| Crystal | Symmetry | System | observed | Theory | Longitudinal speed of sound in a polycrystal [km/s] | Transverse speed of sound in a polycrystal [km/s] | Elastic Debye temperature [K] |
|---|---|---|---|---|---|---|---|
| CsSnI₃ (cesium tin triiodide) | Pm3̄m, cubic | on the lattice of CsSnBr3 | - | vdW-DF-cx | 3.331 | 1.617 | 158.4 |
| B2 RuSc | Pm3̄m, cubic | - | - | PET-OMat-S (machine-learned potential) | 5.175 | 2.463 | 323.6 |
| RuAl (ruthenium aluminide) | P2₁3, cubic | - | - | PET-MAD-S 1.6 (machine-learned potential) | 6.205 | 3.270 | 453.3 |
| cubic perovskite BZO | - | - | Debye temperature = 544 K (from elastic constants, ultrasonic pulse echo) | PET-OMAD-S (machine-learned potential) | 6.635 | 3.842 | 519.0 |
| In₃KP₄Sr | P4̄3m, cubic | - | - | MACE-MPA-0 (machine-learned potential) | 3.720 | 1.472 | 157.7 |
| cubic germanium monotelluride | Fm3̄m, cubic | - | GeTe (R3m): longitudinal speed of sound = 2.98 km/s (polycrystal, 300 K, resonant ultrasound), transverse speed of sound = 1.8 km/s (polycrystal, resonant ultrasound spectroscopy), Debye temperature = 166 K (calorimetric, from liquid-helium-range heat capacity) | MACE-MPA-0 (machine-learned potential) | 3.876 | 2.294 | 251.8 |
| TiNbCu4 | F-43m | - | - | MACE-MPA-0 (machine-learned potential) | 5.305 | 2.685 | 372.4 |
| rocksalt tin antimonide | - | - | SnSb (rhombohedral, incommensurately modulated superlattice, R-3m): Debye temperature = 208 K (calorimetric, specific heat) | PET-OMat-S (machine-learned potential) | 3.483 | 1.932 | 207.4 |
| LaGaO₃ (lanthanum gallate) | Pm3̄m, cubic | - | - | MACE-MPA-0+D3(BJ) (machine-learned potential) | 6.771 | 3.735 | 545.1 |
| CdF₈Sr₃ | Pm3̄m, cubic | - | - | PET-MAD-S 1.6 (machine-learned potential) | 5.089 | 2.580 | 346.3 |
| AgCoF₆K₂ | Fm3̄m, cubic | - | - | MACE-MPA-0 (machine-learned potential) | 3.742 | 1.848 | 243.8 |
| BeCo₂Ti | Fm3̄m, cubic | - | - | DFT (r2SCAN) | 7.426 | 4.300 | 646.0 |
| antiperovskite AlCSc₃ | Pm3̄m, cubic | - | - | DFT-PBE | 8.216 | 5.157 | 640.7 |
| Mo₂NbW | Fm3̄m, cubic | - | - | SevenNet-0 (machine-learned potential) | 5.135 | 1.855 | 246.5 |
| In₃Lu | Pm3̄m, cubic | on the lattice of LaIn3 | unstrained In3Lu (Pm-3m): Debye temperature = 151 K (single crystal, Grüneisen-Bloch fit to resistivity) | PET-OMAD-S (machine-learned potential) | 2.514 | 1.233 | 139.2 |
| NbO₂ (niobium dioxide) | Pa3̄, cubic | - | NbO2 (low-temperature phase (distorted rutile), I41/a): Debye temperature = 596 K (from elastic constants); NbO2 (tetragonal, I41/a): longitudinal speed of sound = 7.877 km/s (298 K, Hill average from single-crystal constants, ultrasonic pulse), transverse speed of sound = 4.069 km/s (298 K, Hill average from single-crystal constants, ultrasonic pulse) | MACE-MPA-0 (machine-learned potential) | 7.322 | 3.111 | 467.5 |
| L21 Ru₂SnTi | - | on the lattice of Ru2FeSn | - | MACE-MPA-0 (machine-learned potential) | 6.344 | 3.479 | 466.2 |
| C15 CaAl2 | Fd-3m | - | - | SevenNet-l3i5 (machine-learned potential) | 6.120 | 3.187 | 381.9 |
| rocksalt indium(III) nitride | Fm3̄m, cubic | - | InN (P63mc): Debye temperature = 660 K (calorimetric, fit over narrow temperature range, heat capacity Debye fit) | SevenNet-0 (machine-learned potential) | 5.585 | 2.885 | 408.2 |
| L21 MgNi₂Sn | - | - | - | PET-OMat-S (machine-learned potential) | 4.860 | 2.507 | 341.6 |
| NiSiV | F4̄3m, cubic | - | - | DFT-PBEsol | 7.112 | 3.728 | 524.3 |
| cubic vanadium mononitride | - | - | Debye temperature = 420 K (calorimetric) | DFT-PBE | 9.279 | 5.116 | 824.0 |
| cubic LaO₃Sc | - | - | - | SevenNet-0 (machine-learned potential) | 6.966 | 3.879 | 539.4 |
| ordered Ta₀.₇₅Nb₀.₂₅C | Pm3̄m, cubic | - | - | PET-OMat-S (machine-learned potential) | 6.566 | 3.715 | 548.6 |
| Mg4GeSiO8 | F-43m | on the lattice of Mg4SnSiO8 | - | MACE-MPA-0+D3(BJ) (machine-learned potential) | 8.320 | 5.028 | 754.0 |
| Lu₃P₄Zr | Pm3̄m, cubic | - | - | PET-OMAD-S (machine-learned potential) | 4.352 | 2.425 | 299.1 |
| cubic CaNbO₃ | - | - | - | MACE-MPA-0 (machine-learned potential) | 7.823 | 3.800 | 538.3 |
| TiN (titanium mononitride) | Fm3̄m, cubic | on the lattice of HfN | unstrained TiN (B1, Fm-3m): Debye temperature = 636 K (calorimetric, computed per mole of metal atoms only, low-temperature specific heat); unstrained TiN (Fm-3m): longitudinal speed of sound = 9.4 km/s (Brillouin scattering), transverse speed of sound = 5.72 km/s (Brillouin scattering) | PET-OMat-S (machine-learned potential) | 7.322 | 4.369 | 635.1 |
| B2 HgLi | - | - | - | MACE-MPA-0 (machine-learned potential) | 2.386 | 1.389 | 173.5 |
| AgNbO₃ (silver niobium oxide) | Fd3̄m, cubic | - | - | PET-MAD-S 1.6+D3(BJ) (machine-learned potential) | 5.535 | 2.850 | 394.2 |
| RbSb₂ | Fd3̄m, cubic | on the lattice of KSb2 | - | PET-OMAD-S (machine-learned potential) | 3.317 | 1.771 | 187.8 |
| Al₂RhRu | Fm3̄m, cubic | - | - | PET-MAD-S 1.6 (machine-learned potential) | 6.502 | 3.691 | 516.0 |